Crystal; Space group; System; Functional; Remark; Result; measured
chalcopyrite silver aluminum diselenide (110) surface; -; -; DFT-r2SCAN; -; valence band maximum below the vacuum level 6.08 eV; -
Cs2TlAs3P4; Cmc21; (110) surface; r2SCAN+rVV10; -; valence band maximum below the vacuum level 3.52 eV; -
ordered Ba₀.₅Sr₀.₅ZnO₂; #38; -; DFT-r2SCAN; -; volume 14.6 Å3/atom; -
hexagonal diplatinum silicide; -; -; DFT-r2SCAN; -; "root-mean-square Fermi speed ⟨v_F²⟩^(1/2) 6.98 10⁵ m/s; plasma frequency for light polarized along a 3.63 eV; b-axis plasma frequency 3.63 eV; c-axis plasma energy ħω_p 4.54 eV"; -
ZnGeAs₂ (zinc germanium diarsenide); #115; temperature: 300; DFT-HSE06; -; "lattice contribution to the thermal conductivity at 300 K, maximum over all directions (Boltzmann transport, HSE06) 27.61 W/m-K; κL,avg (300 K, isotopically pure, BTE, HSE06) 26.35 W/m-K; 4-phonon scattering normalised by total scattering for heat-transporting modes at 300 K (phonon Boltzmann equation, HSE06 hybrid DFT) 9.8 %; HSE06 BTE mean free path Λ50 at 50% thermal conductivity accumulation at 300 K 192.0 nm; κL along a at 300 K (HSE06, BTE) 27.61 W/m-K; lattice thermal conductivity κb at 300 K from HSE06 BTE calculations 27.61 W/m-K"; ZnGeAs2 (I-42d): thermal conductivity 11 W/(m K) (300 K)
Ta₃SeS₈; #11; -; vdW-DF-cx; -; ΔEf -0.91 eV per atom; -
Ni3ZnAlGe5; Immm; (110) surface, no spin; DFT-PBEsol; -; specific surface energy 1.12 J m-2; -
ThReCo; #74; -; DFT-r2SCAN; -; volume 18.4 Å3/atom; -
Cd₂ZnO₃; #44; -; r2SCAN+rVV10; -; "density ρ 6.48 g cm⁻³; energy relative to competing phases 100 meV per atom; atomization energy per atom 3.48 eV per atom"; -
YCrB4; Pbam; -; r2SCAN+rVV10; -; "largest site-resolved magnetic moment 1.63 μ_B; magnetization 0.00 T; magnitude of the spin polarisation P at the Fermi energy 0.00 %; energy by which FM order is favored over the best competing order -219 meV per magnetic atom"; -
LiY₃MgAs₄; #10; -; Boltzmann equation in r2SCAN+rVV10; without scattering by electrons; "lattice thermal conductivity anisotropy ratio κ_max/κ_min at 300 K (BTE, r2SCAN) 1.54; κ_lat along the lowest-conductivity axis (T = 300 K, BTE, r²SCAN) 7.56 W/m-K; direction-averaged lattice thermal conductivity κL at 300 K from dispersion-corrected r2SCAN 9.8 W/m-K"; -
Zn₂Ti₃O₈; #2; -; PBE0; -; calculated band-gap energy 5.50 eV; -
ScNb3O6; R-3c; -; DFT-HSE06; -; volume 11.8 Å3/atom; -
Sc₄O₅F₂ (111) surface; #108; -; DFT-r2SCAN; -; specific surface energy 0.88 J m-2; -
defect chalcopyrite ZnGa2Se4; I-4; -; r2SCAN+rVV10; -; "G-modulus 29 GPa; Young's modulus E 72 GPa"; -
KBO2; R-3c; -; DFT-r2SCAN; -; ΔEf -2.47 eV per atom; formation enthalpy -981.6 kJ/mol (298.15 K)